Calculated properties

At the PET-OMat-S (machine-learned potential) level, Ti2ZrC [P63/mmc, hexagonal] shows a lowest optical phonon at the zone centre (negative if imaginary) of 24.79 cm⁻¹. At the SevenNet-0 (machine-learned potential) level, BiAlF6 [R-3, rhombohedral] shows a lowest optical phonon at the zone centre (negative if imaginary) of 86.35 cm⁻¹. At the PET-OMat-S (machine-learned potential) level, Ni2CuGa [P4/mmm, tetragonal] shows a lowest optical phonon at the zone centre (negative if imaginary) of 150.3 cm⁻¹. According to HSE06+D3(BJ), C7H3F2N [P21/m, monoclinic] (pressure: 3 GPa) has a lowest optical phonon at the zone centre (negative if imaginary) of 43.45 cm⁻¹. At the PBEsol0 level, Sc2Y2GaN5 [R-3m, rhombohedral] shows a lowest optical phonon at the zone centre (negative if imaginary) of 80.13 cm⁻¹. According to MACE-MPA-0 (machine-learned potential), CoPtPd2Si4 [Pm, monoclinic] has a lowest optical phonon at the zone centre (negative if imaginary) of 69.02 cm⁻¹. According to hybrid DFT (HSE06), SrNiSn2Ge [I4mm, tetragonal] has a lowest optical phonon at the zone centre (negative if imaginary) of 86.65 cm⁻¹. At the MACE-MPA-0 (machine-learned potential) level, MnCuZn6 [Fm-3m, cubic] (remark: not the ground state) shows a lowest optical phonon at the zone centre (negative if imaginary) of 91.36 cm⁻¹. At the PET-OMat-S+D3(BJ) (machine-learned potential) level, MgZn6S6Se [R3m, rhombohedral] shows a lowest optical phonon at the zone centre (negative if imaginary) of 31.72 cm⁻¹. At the MACE-MPA-0 (machine-learned potential) level, AgCu2AsSe3S [Cm] shows a lowest optical phonon at the zone centre (negative if imaginary) of 40.30 cm⁻¹. According to SevenNet-l3i5+D3(BJ) (machine-learned potential), BaSbSe2F [P21/c, monoclinic] has a lowest optical phonon at the zone centre (negative if imaginary) of 16.18 cm⁻¹. At the DFT (PBEsol) level, SnGeO4 [Cmmm, orthorhombic] shows a lowest optical phonon at the zone centre (negative if imaginary) of 116.0 cm⁻¹. At the HISS level, KIrS2 [P-3m1, trigonal] shows a lowest optical phonon at the zone centre (negative if imaginary) of 102.0 cm⁻¹. At the DFT (PBEsol) level, AgC5N6H3 [P21/c, monoclinic] (ε_[001] = -1.2%, uniaxial) shows a lowest optical phonon at the zone centre (negative if imaginary) of 20.76 cm⁻¹, a mean electronic relative permittivity of 4.052 and a long-wavelength refractive index (mean over directions) of 2.013. At the MACE-MPA-0 (machine-learned potential) level, Sb3AlN2As2 [P3m1, trigonal] shows a lowest optical phonon at the zone centre (negative if imaginary) of 17.31 cm⁻¹. According to SevenNet-l3i5 (machine-learned potential), ScZnAlSn [Pmmm, orthorhombic] has a lowest optical phonon at the zone centre (negative if imaginary) of 80.64 cm⁻¹. According to PET-OMat-S (machine-learned potential), Sc2N [P63mc, hexagonal] has a lowest optical phonon at the zone centre (negative if imaginary) of 48.34 cm⁻¹. According to DFT-LDA, Ba2Zr2S5 [P4/mmm, tetragonal] has a lowest optical phonon at the zone centre (negative if imaginary) of 34.40 cm⁻¹. At the DFT (PBEsol) level, PuNi3 [Pm-3m, cubic] shows a lowest optical phonon at the zone centre (negative if imaginary) of 98.71 cm⁻¹. At the DFT (r2SCAN) level, Ba4CuPdSi6 [Fmm2] shows a lowest optical phonon at the zone centre (negative if imaginary) of 69.66 cm⁻¹. At the MACE-MPA-0 (machine-learned potential) level, CuInGe2O6 [R3, rhombohedral] shows a lowest optical phonon at the zone centre (negative if imaginary) of 86.75 cm⁻¹. At the DFT-LDA level, Si [C2/m, monoclinic] (biaxial ε∥ = +1.2%, (010) plane) shows a lowest optical phonon at the zone centre (negative if imaginary) of 83.92 cm⁻¹. According to PET-OMat-S (machine-learned potential), Fe2NiPd [P4/nmm, tetragonal] has a lowest optical phonon at the zone centre (negative if imaginary) of 55.58 cm⁻¹. According to DFT (r2SCAN), vacancy-ordered double perovskite Rb2PtCl6 [Fm-3m, cubic] has a lowest optical phonon at the zone centre (negative if imaginary) of 50.49 cm⁻¹, a mean electronic relative permittivity of 3.107, a long-wavelength refractive index (mean over directions) of 1.762 and a birefringence (extraordinary less ordinary index) of 0.000. In experiments on Rb2PtCl6 (Fm-3m), the refractive index is 1.817 (powder, at 589 nm, grain immersion in white light).